Computed values

We ran PBEsol on NiMoSi4 (R-3m) (under 2.5 GPa pressure) and found that its volume is 14 Å³/atom.
When ZnAl2O4 spinel (Fd-3m) is calculated with revPBE, the volume is 10 Å³/atom. In experiments on it, the volume is 9.46 Å³/atom (diffraction).
We ran r2SCAN on ordered CdS0.5Se0.5 (R3m) and found that its volume is 27 Å³/atom.
When B2NP (R3m) (+0.8% biaxial strain in the (11-20) plane) is calculated with GFN1-xTB (tight binding), the volume is 9 Å³/atom.
We ran PET-OMAD-S+D3(BJ) (machine-learned potential) on triclinic CaGe2O5 (uniaxial strain ∥ [010]: +1.5%) and found that its volume is 11 Å³/atom. As measured, unstrained CaGe2O5 (P-1) has a volume of 11.35 Å³/atom (diffraction).
We ran PET-MAD-S 1.6 (machine-learned potential) on SnHfPb2O6 (I4/m) (under 8 GPa pressure) and found that its volume is 13 Å³/atom.
When TbTe2 (P4/nmm) (+0.75% biaxial strain in the (001) plane) is calculated with PBEsol, the volume is 28 Å³/atom.
We ran PBE on NbScBa2O6 (P4/mmm) (uniaxial strain ∥ [110]: +1%) and found that its volume is 14 Å³/atom.
We ran PBEsol on ordered CaSe0.25Te0.75 (P-4m2) and found that its volume is 35 Å³/atom.
We ran SevenNet-l3i5 (machine-learned potential) on Hf2PbCaO6 (Amm2) and found that its volume is 14 Å³/atom.
When FeZr2Se2S2 (Cm) is calculated with SevenNet-l3i5+D3(BJ) (machine-learned potential), the volume is 20 Å³/atom.
When Ti2PbBaO6 (Pmm2) is calculated with PBEsol, the volume is 13 Å³/atom.
We ran MACE-MPA-0 (machine-learned potential) on ZrSi4C3Ge2 (P3m1) and found that its volume is 14 Å³/atom.
When NbBiSr2O6 (I4/m) (under 7.5 GPa pressure) is calculated with PBEsol, the volume is 14 Å³/atom.
We ran PET-OMat-S (machine-learned potential) on WRuO5 (Amm2) (-0.75% equibiaxial strain in (100)) and found that its volume is 13 Å³/atom.
When Mo3HfN4 (Cmmm) is calculated with vdW-DF-C09, the volume is 10 Å³/atom.
We ran MACE-MPA-0 (machine-learned potential) on TaHf (R-3m) and found that its volume is 20 Å³/atom.
We ran GFN1-xTB (tight binding) on 8H-silicon carbide (+1.5% equibiaxial strain in (10-10)) and found that its volume is 12 Å³/atom. In experiments on unstrained SiC (8-layer polytype, P63mc), the volume is 10.34 Å³/atom (diffraction).
We ran PBE on Sm2Cr15Ga2C3 (R-3m) and found that its volume is 13 Å³/atom.
We ran MACE-MPA-0 (machine-learned potential) on Co2WTi (P4/mmm) and found that its volume is 13 Å³/atom.
We ran PBE+D3(BJ) on Cu2BiSbTe4 (P21/m) and found that its volume is 29 Å³/atom.
We ran r2SCAN on Ni2Pd3CoSi3 (I-4m2) (under 3 GPa pressure) and found that its volume is 14 Å³/atom.
When AuLiS (Fddd) is calculated with PBE, the volume is 19 Å³/atom. In experiments on it, the volume is 18.69 Å³/atom (153 K, diffraction).
We ran PBE on Co4IrSi10 (I4/mmm) and found that its volume is 13 Å³/atom.